Computed values

Hf2As2S in P-3m1 by r²SCAN => volume 24 Å³ per atom
ZrSi3O8 in P-4m2, at 12 GPa by GGA-PBE => volume 10 Å³ per atom
AlTaO4 (aluminum tantalate) in I-4m2 by GGA-PBE => volume 12 Å³ per atom [observed: AlTaO4 (C2/m): volume 11.73 Å³/atom (diffraction)]
MgCdZn2O4 in Cm by PET-OMat-S (machine-learned potential) => volume 13 Å³ per atom
chalcopyrite copper aluminum disulfide by PET-OMat-S (machine-learned potential) => volume 19 Å³ per atom [observed: volume 18.38 Å³/atom (diffraction)]
MgCd2ZnO4 in P3m1 by r²SCAN => volume 14 Å³ per atom
CsTlMnO2 in C2/m by PBE+U => volume 24 Å³ per atom
Ba3Ti2SnO9 in Cmm2, uniaxial [010] strain of +2.4% by r²SCAN => volume 14 Å³ per atom
MgZnO2 in R-3m, ε_biax = -0.5% in the (0001) plane by GGA-PBE => volume 10 Å³ per atom
Cd7HgSe8 in Cm by GGA-PBEsol => volume 28 Å³ per atom
ZrHf2C2Si in P3m1, ε_biax = -3.6% in the (0001) plane by GGA-PBEsol => volume 14 Å³ per atom
orthorhombic zinc germanium nitride in Pna2_1 by GGA-PBEsol => volume 11 Å³ per atom [observed: volume 11.40 Å³/atom (diffraction)]
W2MoS9 in Cmmm, pressure: 0.5 GPa by PET-OMAD-S (machine-learned potential) => volume 27 Å³ per atom
Ta2NbN3 in Imm2 by PET-MAD-S 1.6 (machine-learned potential) => volume 11 Å³ per atom
AgAuBr2 in P3m1 by PBE+D3(BJ) => volume 26 Å³ per atom
Ni2Cu3 in I4/mmm, uniaxial [110] strain of +2% by PET-OMAD-S (machine-learned potential) => volume 11 Å³ per atom